Computed values

revPBE run on hexagonal FeCa3N3 (space group P63/m, #176), +1% biaxial strain in the (0001) plane finished: density of states within about 0.4 eV of the Fermi energy = 0.282 states/eV per atom, maximum site-projected spin moment = 1.612 Bohr magnetons
PBE+D3(BJ) run on orthorhombic BiSbS2I2 (space group Pmn21, #31) finished: G_Hill = 12.57 GPa, VRH Young's modulus = 31.72 GPa, Poisson's ratio ν_H in the Hill approximation = 0.261
SevenNet-0 (machine-learned potential) run on MoNbCrN3 (space group Imm2) (remark: without LO-TO splitting) finished: ω_max(Γ) = 549 cm^-1
PET-MAD-S 1.6 (machine-learned potential) run on orthorhombic WTaN2 (space group Pmm2, #25), Pmm2 order with 17% unlike pairs finished: E_form = -0.76 eV/atom
LDA run on Pb2TiRuO6 (space group Fm-3m) finished: net spin moment = 0.00 μB/atom
PBE run on cubic BiPb2AlO6 (space group Fm-3m, #225) finished: ρ_calc = 9.354 g/cm³, average nearest-neighbor distance = 2.136 Å, lattice parameter along the a axis = 8.093 Å, average nearest-neighbor distance at the 6-coordinate Al site = 1.932 Å
PBEsol run on rhombohedral PtFe3Li3O8 (space group R-3m, #166) (remark: not the ground state) finished: E_form = -1.36 eV/atom
r2SCAN+rVV10 run on PbSi4C3Ge2 (space group R3m) finished: V/N = 15.1 Å^3/atom
BLYP run on orthorhombic TiCrCuTe4 (space group Ima2, #46) finished: density of states within about 0.4 eV of the Fermi energy = 0.369 states/eV per atom, spin polarization near the Fermi level = 21.67 %, maximum site-projected spin moment = 3.104 Bohr magnetons
PET-OMAD-S+D3(BJ) (machine-learned potential) run on scrutinyite (lead dioxide), -1% biaxial strain in the (100) plane (remark: without LO-TO splitting) finished: ω_max(Γ) = 604 cm^-1 [lab value: unstrained PbO2 (P42/mnm): highest zone-centre phonon 653 cm⁻¹ (Raman)]
r2SCAN run on rhombohedral SnZn2GeO6 (space group R3, #146), +0.75% biaxial strain in the (0001) plane (remark: doubtful) finished: m_h* (harmonic average over directions) = 3.341 m0
WC run on orthorhombic Co2CaSrO5 (space group Pmmm, #47) finished: net spin moment = 0.55 μB/atom